Calculated properties

Zn5NiSe8 in F-43m | MACE-MPA-0 (machine-learned potential) | lowest optical phonon at the zone centre (negative if imaginary): 40.19 cm⁻¹
Ge2 H2 S3 in R3̄, at 3 GPa | HSE06+D3 | lattice constant a: 9.235 Å | lattice constant c: 20.58 Å | density: 3.191 g/cm³ | mean distance to the nearest neighbour: 1.808 Å | shortest distance from H to its first shell of neighbours: 1.503 Å | longest distance from H to its first shell of neighbours: 1.520 Å
C1 O1 Te1 in R3m, +1% uniaxial strain along [11-20] | HSE06+D3 | theoretical smallest direct gap: 4.152 eV | energy relative to the unstrained cell: -0.013 meV/atom | uniaxial stress, positive in tension: 0.050 GPa
Ca1 Pb1 Sn2 Te4 in Imma, Imma order with 46% unlike pairs | mBEEF (remark: doubtful: it includes the strain energy of another functional's geometry) | energy relative to the P2/m order: 0.006 meV/atom
YTi3N4 in P63/mmc | PET-OMAD-S (machine-learned potential) (remark: without LO-TO splitting) | highest zone-center phonon: 609 cm⁻¹
wurtzite-stannite copper zinc germanium selenide | rSCAN (remark: doubtful: the gap is so narrow that the bands may be inverted) | hole mass (harmonic mean over directions): 0.142 m_e
In1 Sb2 Sn1 in P4/mmm, -2% biaxial strain in the (001) plane | optB88-vdW (remark: doubtful: the k-mesh, or the interpolation on it, may be too coarse) | density of states within about 0.2 eV of the Fermi level: 0.574 states/eV per atom | mean Fermi velocity: 8.052 10⁵ m/s
Be1 Mg3 S4 in I4̄2m | r²SCAN | theoretical band gap: 4.0 eV
C₈H₈O₂Te₂ in P1̄, +0.5% biaxial strain in the (001) plane | r2SCAN+D3(BJ) | volume: 12 Å³ per atom
Ag1 Cu1 Ga4 Pt2 in Pm | MACE-MPA-0 (machine-learned potential) | volume: 17 Å³ per atom
Cd1 F4 Pb1 in P4/mmm, at 10 GPa | HSE06 | electron effective mass: 0.45 electron masses
O10 Si3 Sr4 in I4/mmm | r²SCAN | electron effective mass: 0.45 electron masses
Li1 Lu1 Ni1 Si1 in F4̄3m, on the lattice of LiScNiSi | SCAN | magnetic moment: 0.0 μB per atom
Au1 Bi1 F6 in Fm3̄m | SevenNet-l3i5 (machine-learned potential) | elastic constant C11: 75.39 GPa | elastic constant C12: 76.60 GPa | elastic constant C44: 6.25 GPa
Ag5PO4F2 in Amm2, -3% uniaxial strain along [100] | r²SCAN | theoretical band gap: 0.3 eV
Ba2 Ca1 S4 Sr1 in P2/m | LDA | hole mass (harmonic mean over directions): 0.537 m_e
Ta2Co6B in Fm-3m, spins ferromagnetic | PBEsol | volume: 11 Å³ per atom
GaS in P-3m1 | rev-vdW-DF2 | volume: 22 Å³ per atom; vs observed: GaS (P63/mmc): volume = 21.57 Å³/atom (diffraction)
Al2 Cu3 Ni2 Pt3 in Pm | r²SCAN | density: 11.91 g/cm³ | mean distance to the nearest neighbour: 2.545 Å | lattice constant a: 4.593 Å | lattice constant b: 2.767 Å | lattice constant c: 10.47 Å | β of the conventional cell: 96.98 °
Bi2 Se1 in P3̄m1 | HSE06 (remark: doubtful: it includes the strain energy of another functional's geometry) | formation energy: -0.2 eV per atom
C9H5N in P-1, at 3 GPa | PBEsol+D3 (remark: doubtful) | electron effective mass: 3.20 electron masses
Ag1 Ba2 Cu4 Sb3 in P4̄m2 | r²SCAN | volume: 23 Å³ per atom
lanthanum vanadite in Imma | r²SCAN | largest spin moment on one atom: 1.493 μB; vs observed: LaVO3 (distorted perovskite): ordered moment = 1.3 μB (for V, 4.2 K, neutron diffraction)
wurtzite InN in P63mc | r²SCAN | formation energy: -0.1 eV per atom; vs observed: formation enthalpy = -4.6 kcal/mol (wurtzite, 298 K)